Formula; Symmetry; Case; Theory; Remark; Calculated E_g [eV]; measured
Hf3Fe2Cu; P4/mmm; (110) surface, 8.7 Å film; r2SCAN meta-GGA; -; 0.00; -
YMn2Ge2; Fmmm; -; DFT-LDA; -; 0.00; -
PdNb2Se5S; Cm; -; r2SCAN+D3(BJ); -; 0.00; -
TiNbAlN; P-6m2; (11-20) facet, 4.5 Å slab; HSE06 hybrid DFT; -; 0.00; -
Sc3ZnN; R-3c; -; r2SCAN meta-GGA; -; 0.00; -
Ra2NaAg3Si2S8; P2; -; HSE12s; -; 2.60; -
YSc3Ni4; R-3m; (10-10) facet, 6.4 Å slab; DFT (PBEsol); -; 0.00; -
Mo2C; Pnnm; -; DFT (PBEsol); -; 0.00; Mo2C (hexagonal, L'3 type, P63/mmc): band gap = 0 eV (a metal, no gap)
CaTcF6; Fm-3m; (110) facet, 8.8 Å slab; r2SCAN meta-GGA; -; 0.00; -
Ti3CoS6; R-3; (11-20) surface, 11.5 Å film; DFT (PBEsol); -; 0.00; bulk Co0.3333TiS2 (alloy): band gap = 0 eV (a metal, no gap)
MgLa2Co2; P4/mbm; (100) surface, 10.9 Å film; HSE06 hybrid DFT; -; 0.00; -
BaAgInP2; C2/m; (001) facet, 9.1 Å slab; HSE12; -; 1.20; -
D011 NiAl3; -; (001) facet, 4.8 Å slab; r2SCAN meta-GGA; -; 0.00; bulk NiAl3 (Pnma): band gap = 0 eV (metallic, no gap)
Pd2Sn; P-62m; (10-10) facet, 19.2 Å slab; HSE06 hybrid DFT; -; 0.00; bulk Pd2Sn (C37, Pnma): band gap = 0 eV (a metal, no gap)
HfO2; C2/m; -; LAK; -; 5.30; HfO2 (amorphous): band gap = 5.7 eV (electron energy loss spectroscopy)
Zn4SSePoTe; I-4; -; HSE06 hybrid DFT; -; 1.52; -
Zn3Sb2O6; P21/c; -; DFT (PBEsol); -; 2.99; -
Sc2Hf2Pd9Pt3; I4/mmm; -; DFT (PBEsol); -; 0.00; -
CsYHgSe3; Cmcm; (110) facet, 4.1 Å slab; HSE06 hybrid DFT; -; 2.67; bulk CsYHgSe3 (Cmcm): band gap = 2.54 eV (single crystal, (001) face, single-crystal optical absorption)
Au3Ag6In2; -; (001) film, ~10 Å thick, indexed on the ordered crystal's axes, outermost Ag replaced by Bi; HISS; -; 0.00; -
WReSe4; Pmmn; sheet, 3 layers; HSE06+D3(BJ); -; 0.00; -
ZrMnIrGe; F-43m; -; TASK; -; 0.80; -
Bi2SSeI2; Pm; sheet, 1L nanosheet; HSE06+D3; -; 2.29; -
PtAu2; P-3m1; (11-20) facet, 5.7 Å slab; vdW-DF2; -; 0.00; -
Sn2PbGeSeTe3; Pm; -; PBE0; doubtful; 1.12; -
CuAl3; R-3m; -; DFT-LDA; -; 0.00; -
AlGaTeSe4; I-4; -; DFT (PBEsol); -; 1.36; -
BaPtGa3; I4mm; (100) facet, 11.2 Å slab; HSE06 hybrid DFT; -; 0.00; -
ordered FeSi0.75Ge0.25; Im-3m; -; DFT-LDA; -; 0.00; -
HfZr3Fe4Cu2; P1; -; HSE06 hybrid DFT; -; 0.00; -
Ir3Sn4; R-3m; (10-11) facet, 3.6 Å slab; HSE06 hybrid DFT; -; 0.00; -
Ag2PdF4; -; (010) film, ~9 Å thick, indexed on the ordered crystal's axes, outermost F replaced by H; HSEsol; -; 2.14; -